Calculated properties

## AlC$_{2}$Ta$_{3}$ MAX phase, +1% [1-100] uniaxial strain
DFT-HSE06 results
density of states within about 0.4 eV of the Fermi energy: 0.129 states/eV per atom
strain energy: 1.810 meV per atom
axial stress under uniaxial loading (tensile positive): 4.316 GPa

## CoSi [Immm], shear strain of +2.25% between the [010] and [001] directions
MACE-MPA-0 (machine-learned potential) results
strain energy: 2.106 meV per atom
τ: 2.676 GPa

## Ba2ZnAl7 [P-4m2]
DFT (LDA) results
atomic volume: 22.1 Å^3/atom

## gamma-AlTi [P4/mmm]
DFT-HSE06 results
lowest q = 0 optical phonon frequency ν$_{opt}$ (minus sign if imaginary): 277.2 cm⁻¹

## Ge$_{2}$O$_{8}$TaY [I-4m2]
DFT-HSE06 results
theoretical min. direct gap: 5.611 eV

## C$_{3}$Si$_{2}$Ti [I-4m2], +1.5% [001] uniaxial strain
DFT-r2SCAN results
average transverse strain: -0.419 %

## rhombohedral Lu2AsTe [R3m, No. 160]
DFT-HSE06 results
theoretical energy gap: 0.00 eV

## AsBa$_{2}$Li$_{2}$P [P-6m2]
HLE16 results
relative permittivity ε$_{r}$ (electronic contribution, averaged over directions): 6.961
orientationally averaged refractive index in the long-wavelength limit: 2.638

## Mg2B [P-3m1]
DFT-r2SCAN results
cell parameter a: 3.146 Å
c-axis length: 11.07 Å
ρ: 2.079 g/cc
average nearest-neighbor distance ⟨d$_{NN}$⟩: 2.466 Å

## Bi$_{2}$CsLi$_{5}$ [P3m1]
DFT-r2SCAN results
theoretical energy gap: 0.17 eV

## CsHHfF6 [P1]
DFT-PBEsol results
K$_{0}$: 5 GPa

## Al$_{4}$O$_{7}$Sr [C2/c], +2% [010] uniaxial strain
rigid-ion Morse (force field) results
strain energy: 2.182 meV per atom
axial stress under uniaxial loading (tensile positive): 2.834 GPa

## H$_{2}$HfTe [R-3m]
DFT-HSE06 results
theoretical energy gap: 0.52 eV

## Cd$_{8}$S$_{3}$Se$_{5}$ [R3m]
DFT-r2SCAN results
ρ: 5.245 g/cc
average nearest-neighbor distance ⟨d$_{NN}$⟩: 2.596 Å
cell parameter a: 4.267 Å
c-axis length: 83.73 Å
mean bond length between the Cd site and its 4 nearest neighbours: 2.615 Å

## SrPtP [P-6m2]
DFT-HSE06 results
density of states within about 0.2 eV of the Fermi energy: 0.368 states/eV per atom
mean Fermi speed: 7.325 10⁵ m/s

## Hf$_{2}$OSe [R3m]
DFT-PBEsol results
C13: 155.3 GPa
C33: 225.8 GPa
C44: 85.09 GPa
polarization-averaged intraband plasma energy: 4.912 eV
Drude plasma frequency for light polarized in the basal plane: 4.989 eV
mean ρ$_{0}$ × λ over crystal directions: 12.67 10⁻¹⁶ Ω m²

## CN$_{3}$Ti$_{4}$ [P2/m]
MACE-MPA-0 (machine-learned potential) results
atomic volume: 9.6 Å^3/atom

## AlBGa$_{2}$Sb$_{4}$ [P3m1]
DFT-PBEsol results
theoretical energy gap: 0.00 eV

## AlCaNi$_{3}$Zn [P2/m]
HISS results
remark: without LO-TO splitting
maximum zone-center phonon frequency (no LO-TO splitting): 358 cm⁻¹

## YZn$_{2}$ [P-62m]
SCAN+rVV10 results
formation energy: -0.45 eV/atom
measured: YZn2 (Imma): formation enthalpy = -143.8 kJ/mol (powder, 298 K, zinc vapour pressure by dew point)

## S$_{12}$Sc$_{6}$Te [R-3]
DFT-r2SCAN results
atomic volume: 20.9 Å^3/atom

## AuPd$_{2}$Sn$_{2}$ [P3m1]
r2SCAN+SOC results
density of states within about 0.2 eV of the Fermi energy: 0.337 states/eV per atom

## O$_{4}$WY [Cmmm], under biaxial strain of -1% in the (001) plane
DFT-HSE06 results
atomic volume: 12.8 Å^3/atom

## WC-type CMo, under biaxial strain of +1% in the (10-10) plane
DFT-PBEsol results
remark: without LO-TO splitting
maximum zone-center phonon frequency (no LO-TO splitting): 598 cm⁻¹

## AuCuIn$_{4}$Sc$_{6}$ [I4/mmm], under biaxial strain of +3% in the (001) plane
DFT-r2SCAN results
lowest q = 0 optical phonon frequency ν$_{opt}$ (minus sign if imaginary): -50.50 cm⁻¹

## Ba$_{2}$Cl$_{6}$Sr [P-62m], shear strain of +4.5% between the [1-100] and [0001] directions
DFT-HSE06 results
theoretical energy gap: 5.56 eV

## BaSrMgMoO6 [F-43m], at 10 GPa
DFT-r2SCAN results
atomic volume: 12.0 Å^3/atom

## GaS$_{6}$ScZn$_{3}$ [R3m]
DFT-PBEsol results
remark: doubtful: the gap is so narrow that the bands may be crossed or inverted
theoretical energy gap: 0.13 eV

## Ga$_{2}$SeSi [I-42d]
DFT-PBEsol results
m$_{h}$* (harmonic average over directions): 0.167 m0
isotropic shear modulus μ (Hill approximation): 33.28 GPa
E$_{Hill}$: 84.94 GPa
C11: 92.36 GPa
C12: 50.42 GPa

## rhombohedral Al$_{4}$C$_{3}$, shear strain of +3.38% between the [1-100] and [0001] directions
DFT-HSE06 results
theoretical min. direct gap: 2.909 eV

## AgAu$_{2}$Zn [Cmmm]
DFT-r2SCAN results
atomic volume: 16.7 Å^3/atom

## Be2Si2P3Bi [C2]
DFT-PBEsol results
remark: doubtful: the gap is so narrow that the bands may be inverted
m$_{h}$* (harmonic average over directions): 0.313 m0